- Ag5PS4Cl2 (Amm2): DFT-PBEsol ΔE<sub>f</sub> -0.30 eV atom⁻¹
- ZrTaCN (P4/mmm, no. 123): DFT-PBE ΔE<sub>f</sub> -1.03 eV atom⁻¹
- RbCu3S2 (C2/m): PET-MAD-S 1.6 (machine-learned potential) ΔE<sub>f</sub> -0.60 eV atom⁻¹
- yttrium tantalum oxide YTaO<sub>4</sub> (Pmn2<sub>1</sub>, no. 31): DFT-PBE ΔE<sub>f</sub> -3.17 eV atom⁻¹ [expt.: YTaO4 (M' monoclinic, P2/c): formation enthalpy = -2067 kJ/mol, or -3.571 eV/atom (powder, 298 K, oxide melt solution calorimetry with literature oxide enthalpies)]
- intermetallic PdNi<sub>3</sub> (Cmmm, no. 65): DFT-PBEsol ΔE<sub>f</sub> 0.06 eV atom⁻¹
- CoFe3B4 (Pm): MACE-MPA-0 (machine-learned potential) ΔE<sub>f</sub> -0.38 eV atom⁻¹
- SnSb2Te4 (I-4m2): PW91 ΔE<sub>f</sub> -0.08 eV atom⁻¹ [expt.: SnSb2Te4 (R-3m): formation enthalpy = -143.6 kJ/mol (298 K, EMF measurements)]
- tantalum vanadium nitride TaVN<sub>2</sub> (P-3m1, no. 164): DFT (LDA) (remark: doubtful: it includes the strain energy of another functional's geometry) ΔE<sub>f</sub> -1.60 eV atom⁻¹
- Ti3AgS3 (P63/mmc): DFT (LDA) ΔE<sub>f</sub> -0.96 eV atom⁻¹
- GaHfP<sub>2</sub>F (P-6m2, no. 187): DFT-PBEsol ΔE<sub>f</sub> -0.98 eV atom⁻¹
- MnGa6 (Cmcm): DFT-PBEsol ΔE<sub>f</sub> -0.08 eV atom⁻¹
- ThPt2Ge2 (P4/nmm): SevenNet-0 (machine-learned potential) ΔE<sub>f</sub> -0.94 eV atom⁻¹
- Al3P2As (Imm2): PW91 ΔE<sub>f</sub> -0.63 eV atom⁻¹
- hafnium tin sulfide HfSn<sub>3</sub>S<sub>8</sub> (R-3m, no. 166): PET-OMat-S (machine-learned potential) ΔE<sub>f</sub> -0.64 eV atom⁻¹
- bismuth telluride Bi<sub>2</sub>Te (P4/nmm, no. 129): DFT (LDA) ΔE<sub>f</sub> 0.11 eV atom⁻¹
- K4SnP2 (R-3m): PET-OMat-S (machine-learned potential) ΔE<sub>f</sub> -0.17 eV atom⁻¹
- scandium vanadium silicide ScVSi<sub>2</sub> (Pmn2<sub>1</sub>, no. 31): PET-OMat-S (machine-learned potential) ΔE<sub>f</sub> -0.58 eV atom⁻¹
- K3RbNa4Te4 (P-43m): DFT-PBEsol ΔE<sub>f</sub> -0.90 eV atom⁻¹
- intermetallic Mo<sub>2</sub>Co (Fm-3m, no. 225): DFT-PBE (remark: not the ground state) ΔE<sub>f</sub> 0.63 eV atom⁻¹
- indium gold phosphide In<sub>4</sub>Au<sub>3</sub>P<sub>7</sub> (R3m, no. 160): PET-MAD-S 1.6 (machine-learned potential) ΔE<sub>f</sub> -0.05 eV atom⁻¹
- Ga2Al3Sb5 (R3m): DFT-r2SCAN ΔE<sub>f</sub> -0.24 eV atom⁻¹
- Ag5CdSn2 (Pmm2): DFT-PBE (remark: doubtful: it includes the strain energy of another functional's geometry) ΔE<sub>f</sub> 0.01 eV atom⁻¹
- SnGeSi<sub>2</sub>O<sub>8</sub> (Amm2, no. 38): WC (remark: doubtful: it includes the strain energy of another functional's geometry) ΔE<sub>f</sub> -2.03 eV atom⁻¹
- magnesium tin oxide MgSnO<sub>2</sub> (P4mm, no. 99): PBEsol+D3 (remark: doubtful: it includes the strain energy of another functional's geometry) ΔE<sub>f</sub> -1.82 eV atom⁻¹
- PbSiC<sub>2</sub> (R3m, no. 160): optB88-vdW ΔE<sub>f</sub> 0.82 eV atom⁻¹
- Fe2PdNi9 (Cmmm): DFT-PBEsol ΔE<sub>f</sub> -0.04 eV atom⁻¹
- ReMoN2O2 (Pc): DFT (LDA) (remark: doubtful: it includes the strain energy of another functional's geometry) ΔE<sub>f</sub> -1.18 eV atom⁻¹
- PbSnPF (Amm2): DFT (LDA) ΔE<sub>f</sub> -0.63 eV atom⁻¹
- Pb4Nb2O9 (P-3m1): SCAN (remark: doubtful: it includes the strain energy of another functional's geometry) ΔE<sub>f</sub> -1.99 eV atom⁻¹
- intermetallic SrGa<sub>4</sub> (I4/mmm, no. 139): DFT-PBEsol ΔE<sub>f</sub> -0.45 eV atom⁻¹
- tungsten titanium zirconium nitride WTi<sub>2</sub>ZrN<sub>4</sub> (P2/m, no. 10): PET-OMat-S (machine-learned potential) ΔE<sub>f</sub> -1.31 eV atom⁻¹
- Sr<sub>3</sub>Co<sub>2</sub>Se<sub>5</sub>Cl<sub>2</sub> (I4/mmm, no. 139): DFT (LDA) (remark: doubtful: it includes the strain energy of another functional's geometry) ΔE<sub>f</sub> -1.29 eV atom⁻¹